First-principles data

## Ta2V2Se3STe4, sheet
DFT (PBE) results
total magnetic moment per atom: 0.3 Bohr magnetons per atom

## Hf4Ti4Co7In15 (Imm2, #44)
DFT (PBE) results
maximum local spin moment: 0.590 μB

## epsilon-titanium(II) hydride
r2SCAN meta-GGA results
remark: doubtful
average electron speed at the Fermi level: 2.673 10⁵ m/s

## cubic antiperovskite Na3OCl, -2% biaxial strain in the (001) plane
HSE06 hybrid DFT results
calculated band gap: 3.9 eV

## Heusler Ni2MnSb (Fm-3m)
WC results
volume: 13 A^3/atom
experiment: volume 13.50 Å³/atom (diffraction)

## SbSeS (C2/m, #12), at 1.5 GPa
PBE+D3(BJ) results
volume: 23 A^3/atom

## tetragonal rutile tin(IV) oxide
PET-MAD-S 1.6 (machine-learned potential) results
frequency of the lowest Γ-point optical mode (negative values denote imaginary frequencies): 116.5 1/cm

## In3AlGa2Se6, 2D form, +1.2% biaxial strain in its plane
rVV10 results
remark: doubtful
ionization potential: 6.1 eV

## iron palladium (R-3m, #166)
SevenNet-0 (machine-learned potential) results
bulk modulus K: 109 GPa

## corundum divanadium trioxide
DFT (PBEsol) results
volume: 9 A^3/atom
experiment: volume 9.91 Å³/atom (diffraction)

## PdTa2S5, 2D form, on the lattice of PdTa2Se5
DFT-LDA results
ionization potential: 5.9 eV

## MgAl2SiO6 (P-3m1, #164), +3% biaxial strain in the (0001) plane, other dimensions held
r2SCAN0 results
calculated band gap: 3.4 eV